We ran BEEF-vdW on Co₃Ni₂AgIn₂ (R3m) and found that its computed E_gap is 0.00 eV.
We ran DD-RSH-CAM on In₂AlTeSe₂ (Cm) and found that its computed E_gap is 1.77 eV.
We ran DFT-r2SCAN on PdAu (R3̄m) (-1.5% biaxial strain in the (11-20) plane) and found that its computed E_gap is 0.00 eV.
We ran revTPSS on Ca3Y2MoO9 (P-3m1) and found that its computed E_gap is 2.16 eV.
When Ba₂CuInO₃S (P4/nmm) is calculated with M06-SX, the computed E_gap is 2.08 eV.
We ran DFT-r2SCAN on CaMgZn₂Se₄ (Imm2) (remark: doubtful: a label or description may not fit the structure that was computed) and found that its computed E_gap is 2.18 eV.
We ran PBEsol+DMFT on 1T-NbS₂ (-0.5% uniaxial strain along [0001]) and found that its computed E_gap is 0.00 eV. In experiments on unstrained NbS2 (P63/mmc), the band gap is 0 eV (a metal, no gap).
We ran DFT-HSE06 on InGa3P4 (P3m1) and found that its computed E_gap is 1.71 eV.